cubic TaPtAl [F4̄3m], V_Al⁰ defect, 24-atom supercell, elemental reference states | optB86b-vdW (remark: doubtful: it includes the strain energy of another functional's geometry) | formation enthalpy 4.1 eV
cubic Nb₃W₅ [Im3̄m], W_Nb⁰ defect, 32-site supercell | r2SCAN meta-GGA | density of electronic states g(E) within roughly 0.4 eV on either side of the Fermi level 0.471 states/eV per atom
monoclinic Rb₅H₃Cl₂ [C2/m] | DFT-LDA | calculated largest Eg near the Fermi energy 2.689 eV | calculated HOMO-LUMO energy gap ΔEHL 2.689 eV
cubic perovskite BaRuO₃ | r2SCAN meta-GGA | calculated density 7.293 g/cm3 | avg. NN distance rNN 2.179 Å | a-axis lattice constant 4.025 Å | average nearest-neighbor distance around Ba (CN = 5) 2.846 Å [expt.: a = 4.006 Å (powder X-ray diffraction)]
tetragonal MgTiCuIn [P4mm] | BEEF-vdW | density of electronic states g(E) within roughly 0.2 eV on either side of the Fermi level 0.794 states/eV per atom | ⟨vF⟩ 2.747 10⁵ m/s
BiSF, O substituting for S in a sheet, 8.33% O | HSEsol (remark: doubtful) | electron affinity (EA) 5.0 eV
monoclinic Ti₂Nb₂CN₃ [C2/m], (010) slab, 4.6 Å slab | HSE06 hybrid DFT | calculated band gap 0.0 eV
tetragonal Ti₂Fe₂IrRhAl₂ [P4̄m2], V_Ir⁰ defect, 32-atom supercell, elemental reference states | MS1 (remark: doubtful: it includes the strain energy of another functional's geometry) | formation enthalpy 4.6 eV
BaTi4O6 [P4/mmm], neutral Ti vacancy (4-fold site), 33-atom cell | r2SCAN meta-GGA | avg. 1NN radial relaxation around the defect (+ outward, − inward) 0.135 Å | maximum host-atom displacement Δr_max 0.215 Å
tetragonal PuOF [P4/nmm], Cl_O defect, sublattice concentration 1/8 | MS-B86bl (remark: doubtful) | density of electronic states g(E) within roughly 0.4 eV on either side of the Fermi level 1.422 states/eV per atom | spin polarization near the Fermi level 100 %
B-V₂O₅, Cl_O defect (site 1 of 3), Cl doping level: 3.33% | DFT (PBEsol) | a-axis lattice constant 12.05 Å | b-axis lattice constant 4.654 Å | c-axis lattice parameter 5.348 Å | average bond length at the dopant site (2 nearest neighbors) 2.281 Å | ΔV_atom/V_atom 3.059 %
Sr4ZnHg3O8 [R-3m] | DD-RSH-CAM | calculated band gap 5.4 eV
trigonal ZrTiVN₃ [P3m1] | AM05 | density of electronic states g(E) within roughly 0.4 eV on either side of the Fermi level 0.558 states/eV per atom
monoclinic TaW₂Mo₄ [Cm], (010) slab, 7.9 Å slab | r2SCAN meta-GGA | E_vac − EF 4.1 eV
La3Rh18Ga2Si10 [C2], far pair | SOGGA (remark: doubtful: it includes the strain energy of another functional's geometry) | defect–defect interaction energy (negative if attractive) 0.047 eV
trigonal Rh₂Pt₇ [P3̄1m], (101̄0) slab, 12.4 Å slab | HSE06 hybrid DFT | E_vac − EF 5.1 eV
BiSb3O2S4 [Cm] | HSE06 hybrid DFT | calculated band gap 1.4 eV
tetragonal Ca₂RhPd₃Ge₄ [P4̄m2] | optB88-vdW | second-order elastic constant C33 134.6 GPa | second-order elastic constant C44 32.47 GPa | ν (Hill average) 0.359
trigonal ordered HfSSe₀.₂₅Te₀.₇₅ [P3m1], Br_S defect (site 2 of 4), sublattice concentration 1/12 | HSE12s | density of electronic states g(E) within roughly 0.4 eV on either side of the Fermi level 0.257 states/eV per atom
orthorhombic SrHN [Cmcm], (001) slab, 10.8 Å slab | HSE06 hybrid DFT | vertical distance between the film's topmost and bottommost nuclei 9.890 Å | closest atom–atom distance 1.033 Å
orthorhombic HfTi₂C [Cmmm], (100) slab, 6.9 Å slab | PBEsol+DMFT | largest persistent d-electron local moment in the paramagnet 0.201 μB | maximum instantaneous local moment of a d shell 1.581 μB | QP mass enhancement 1.132
monoclinic Pb₂PdCl₆ [P2₁/c] | HSE06 hybrid DFT | closest atom–atom distance 2.301 Å
Hf2Si [I4/mcm], Na substituting for Si, 1 in 8 | r2SCAN meta-GGA | density of electronic states g(E) within roughly 0.4 eV on either side of the Fermi level 0.489 states/eV per atom
triclinic ordered AlTeBr₀.₂₅Cl₀.₂₅I₀.₅ [P1] | DD-PBE0 | calculated band gap 3.2 eV